Computed values

compound  space group  system  experimental value  method  result
trimagnesium dinitride  R-3c, No. 167  under 4 GPa pressure  -  r²SCAN  lowest optical phonon at the zone centre (negative if imaginary) 235.8 cm⁻¹; mean lattice thermal conductivity at 300 K 19.63 W/(m K); lattice thermal conductivity across the c axis at 300 K 19.12 W/(m K); lattice thermal conductivity along the c axis at 300 K 20.64 W/(m K); mean lattice thermal conductivity at 300 K with a single isotope of each element 20.59 W/(m K)
Cu2YLa  Amm2, No. 38  -  -  r²SCAN  calculated band gap 0.0 eV
CaH4O2Br2  C2/m  -  -  LDA  electron effective mass 0.41 electron masses
aluminium nitride  P63/mmc, No. 194  -  AlN (P63mc): volume = 10.43 Å³/atom (diffraction)  MEAM (force field)  volume 9 Å³ per atom